Simulation summary

Compound	Symmetry	System	Theory	Remark	Result	experimental value
SnHfSr2O6	#127	-	PBEsol	-	E_form -2.9 eV/atom	-
GaNaK2P2	#72	uniaxial strain ε = +3% along [010]	PBE+D4	-	volume 26 Å^3/atom	unstrained GaNaK2P2 (Ibam): volume 25.56 Å³/atom (diffraction)
Al11W2Ti3	#99	-	PET-OMat-S (machine-learned potential)	-	volume 16 Å^3/atom	-
PdPt3Te4	Cm	-	PBE+D3(BJ)	-	E_form -0.3 eV/atom	-
MoW3S2Te6	#6	-	LDA	doubtful: it includes the strain energy of another functional's geometry	E_form -0.4 eV/atom	-
GeSnS3Se	P3m1	-3% biaxial strain in the (0001) plane	r²SCAN+D3(BJ)	-	lattice constant a 3.472 Å; unit-cell edge length c 12.17 Å; crystal density 4.787 g/cm^3; mean NN distance 2.489 Å; minimum distance from Ge to its nearest neighbors 2.422 Å; d_max from Ge to its first coordination shell 2.425 Å	-
LaYRu4As4	C2/m	-	PBE	-	DOS within ~0.2 eV of E_F 0.439 states/eV per atom	-
ordered Sc0.25In0.75N	#221	-3% (001) biaxial strain	MACE-MPA-0+D3(BJ) (machine-learned potential)	-	energy relative to the unstrained structure 26.08 meV/atom; average of the two in-plane principal stresses (tension taken as positive) -12.03 GPa	-
BaNa2S2	P-3m1	-	PET-OMAD-S+D3(BJ) (machine-learned potential)	-	volume 25 Å^3/atom	-
FeLiCs4Br8	#123	+4.5% (001) biaxial strain	PET-OMat-S (machine-learned potential)	-	volume 50 Å^3/atom	-
Cd3HgS4	P3m1	-	PET-OMAD-S (machine-learned potential)	without LO-TO splitting	top zone-centre optical mode 292 1/cm	-
LiVF4	I41md	+3.6% biaxial strain in the (100) plane	PBEsol	doubtful	DOS within ~0.4 eV of E_F 0.503 states/eV per atom; spin polarisation in the vicinity of the Fermi level 100 %	-
Pb2BaC2O6F2	#166	-1.5% (10-10) biaxial strain	HSE06@PBE	-	calculated direct gap E_g,dir 5.275 eV	-
GaSc2H9	P-3m1	-	PET-OMat-S (machine-learned potential)	-	frequency of the lowest Γ-point optical mode (negative values denote imaginary frequencies) -469.9 1/cm	-
L12 Pt3Mn	Pm-3m	-	PET-OMat-S (machine-learned potential)	-	frequency of the lowest Γ-point optical mode (negative values denote imaginary frequencies) 112.4 1/cm	-
Sc2LaS4I	#123	-	r2SCAN	-	electron effective mass m* 0.77 m_0	-
α-silicon nitride	-	uniaxial strain ε = -2% along [1-100]	GFN1-xTB (tight binding)	doubtful: it includes the strain energy of another functional's geometry	energy relative to the unstrained structure 15.15 meV/atom	-
TeSO6	#148	3 GPa	PBEsol	without LO-TO splitting	top zone-centre optical mode 791 1/cm	-
NiFe2	#164	-1% (0001) biaxial strain	PET-OMat-S (machine-learned potential)	-	energy relative to the unstrained structure 2.388 meV/atom; average of the two in-plane principal stresses (tension taken as positive) -3.386 GPa	-
SnVS2Se2	-	2D form	HSE06	doubtful	net magnetic moment μ 0.2 μB per atom	-
Co7Ir3	#156	2.5 GPa	r2SCAN	-	DOS within ~0.2 eV of E_F 0.865 states/eV per atom; spin polarisation in the vicinity of the Fermi level -38.04 %; highest spin magnetic moment among all atomic sites 2.014 μ_B	-
ordered CdSe0.5Te0.5	#115	-	PBEsol	-	energy difference ΔE with respect to the R3m phase -3.81 meV/atom	-
Ti3C2Al MAX phase	-	-	PBE	-	E_form -0.8 eV/atom	-
ordered Sn0.5Si0.5O2	#65	-	GW (G₀W₀@PBE)	-	calculated electronic band gap 3.6 eV	-